Simulation summary

At the SevenNet-l3i5 (machine-learned potential) level, AgAuCd$_2$Bi$_2$ (R3m, no. 160) shows a volume per atom of 26.2 A^3/atom.
According to PBE, CdZn2Te3 (P3m1) (+2% uniaxial strain along [1-100]) (remark: doubtful) has a total (electronic + ionic) dielectric constant of 12.7.
According to PBE+D3(BJ), tetragonal BiOBr (P4/nmm, no. 129) has a volume per atom of 20.9 A^3/atom. When BiOBr (P4/nmm) is measured, the volume is 20.64 Å³/atom (diffraction).
At the HSE06 level, Pb$_7$Se$_6$Te (C2/m, no. 12) shows a theoretical direct band gap of 0.760 eV.
According to PET-OMAD-S+D3(BJ) (machine-learned potential), Hg$_6$SeS$_2$Te$_3$ (P31m, no. 157) (-0.75% isotropic strain within the (10$\bar{1}$0) plane) has an elastic strain energy of 0.557 meV per atom and an average of the two in-plane principal stresses (tension taken as positive) of -0.403 GPa.
According to SCAN, B6O (R-3m) has a volume per atom of 7.3 A^3/atom. Experimentally, it has a volume of 7.37 Å³/atom (diffraction).
According to PBEsol, Ti2MoCo (P4/mmm) has a heat of formation of -0.26 eV/atom.
According to PBE, GaP (R$\bar{3}$m, no. 166) has a heat of formation of -0.29 eV/atom. In experiments on GaP (F-43m), the formation enthalpy is -103 kJ/mol, or -0.535 eV per atom (from red phosphorus, at 298 K, by solution calorimetry in liquid tin).
According to PBEsol, Ca$_3$AsI$_3$ (Pm$\bar{3}$m, no. 221) has a heat of formation of -1.59 eV/atom.
At the r²SCAN level, a sheet of Mo2ReS3Se3 shows a lattice parameter a of 3.319 Å, a lattice parameter b of 16.94 Å, an avg. NN distance r$_{NN}$ of 2.429 Å, a distance between the outermost atomic planes of 3.335 Å, a minimum first-shell coordination distance d$_{min}$ of Se of 2.518 Å and a largest Se–ligand distance in the first coordination shell of 2.543 Å.
According to LDA (VWN), CsCl-type YMg has an electronic DOS in a window of about ±0.2 eV centered on the Fermi energy of 1.246 states/eV per atom and a ⟨v$_F$⟩ of 2.858 10⁵ m/s.
According to PBEsol, K$_2$Zn$_6$O$_7$ (P4$_2$/mnm, no. 136) (-0.8% isotropic strain within the (001) plane) has a volume per atom of 12.9 A^3/atom. Measurements on unstrained K2Zn6O7 (P42nm) find a volume of 13.20 Å³/atom (diffraction).
At the MACE-MPA-0 (machine-learned potential) level, TaNbVN$_3$ (Pm, no. 6) shows an incompressibility of 322 GPa.
According to PBEsol, ordered RbCaCl$_{2.5}$Br$_{0.5}$ (Cmmm, no. 65) has an electron effective mass m* of 0.41 m_e.
According to PBE, GaAlO$_3$ (R$\bar{3}$c, no. 167) has an electron effective mass m* of 0.30 m_e.
At the PBE level, MgSnSeTe (P4/mmm, no. 123) (+1.5% uniaxial strain parallel to [110]) shows a theoretical band-gap energy of 0.00 eV.
At the LDA level, ordered In$_{0.5}$Ga$_{0.5}$N (P3m1, no. 156) shows an electron effective mass m* of 0.07 m_e.
At the PBE level, KCuH$_2$O$_2$ (Amm2, no. 38) shows a heat of formation of -0.68 eV/atom.
According to HSE06@PBE, SnHf$_3$O$_8$ (P3m1, no. 156) has a theoretical direct band gap of 5.546 eV.
According to r²SCAN, Rb3MnCu2F9 (P4/mmm) has a highest spin moment of any atom of 4.460 μ_B.
At the PBEsol level, ordered Ga$_{0.5}$Al$_{0.25}$In$_{0.25}$As$_{0.75}$Sb$_{0.25}$ (Pmm2, no. 25) (-4.5% isotropic strain within the (010) plane) shows a largest Al–ligand distance in the first coordination shell of 2.445 Å and an out-of-plane strain ε$_⊥$ for the (010) orientation of 3.896 %.
At the PET-OMAD-S (machine-learned potential) level, ordered AlP$_{0.8}$As$_{0.2}$ (I$\bar{4}$, no. 82) shows a Hill shear modulus of 41.21 GPa, a Hill-averaged Young's modulus of 105.4 GPa, an elastic stiffness constant C$_{11}$ of 125.3 GPa, an elastic stiffness constant C$_{12}$ of 51.32 GPa, an elastic stiffness constant C$_{13}$ of 60.98 GPa and an elastic stiffness constant C$_{33}$ of 116.2 GPa.
According to PBEsol, VMoN$_2$ (P$\bar{3}$m1, no. 164) has a volumetric mass density of 7.958 g/cc, an avg. NN distance r$_{NN}$ of 2.081 Å, a lattice parameter a of 2.782 Å, a length of lattice vector c of 5.446 Å and a mean bond length between the V site and its 6 nearest neighbours of 2.055 Å.
According to PET-OMAD-S (machine-learned potential), SnHfN$_2$ (Ima2, no. 46) has a heat of formation of -0.84 eV/atom.
According to LDA, alpha-GeTe (R3m, no. 160) (+0.8% isotropic strain within the (11$\bar{2}$0) plane) has a softest optical mode frequency at q = 0 (negative if unstable) of 87.02 1/cm.
According to LDA, SiC (R$\bar{3}$m, no. 166) has a softest optical mode frequency at q = 0 (negative if unstable) of 193.0 1/cm.
According to PBEsol, cubic perovskite SrNbO3 (Pm-3m) (+1.2% biaxial strain in the (001) plane) has a volume per atom of 13.4 A^3/atom. Experimentally, unstrained SrNbO3 (Pnma) has a volume of 13.07 Å³/atom (diffraction).
According to PBE+D3(BJ), S2 Se2 V1 W1 (No. 187) (pressure: 2 GPa) has a magnetization M of 0.14 μB/atom.
According to PBEsol, Na2CoGaO4 (C2/m) has a heat of formation of -1.61 eV/atom.
At the MACE-MPA-0 (machine-learned potential) level, MgNb2O6 (Cmmm) (remark: without LO-TO splitting) shows a highest Γ-point phonon frequency of 830 1/cm. In experiments on MgNb2O6 (Pbcn), the highest zone-centre phonon is 906.8 cm⁻¹ (powder, doped, Raman).
According to HSE06, w-AlN (-1.6% isotropic strain within the (10$\bar{1}$0) plane) has a theoretical band-gap energy of 5.68 eV. In the lab, unstrained AlN (P63mc) shows a band gap of 5.9 eV.
At the SevenNet-0 (machine-learned potential) level, WC-type MoP (-2.4% uniaxial strain parallel to [0001]) shows a volume per atom of 14.6 A^3/atom. When unstrained MoP (P-6m2) is measured, the volume is 14.35 Å³/atom (diffraction).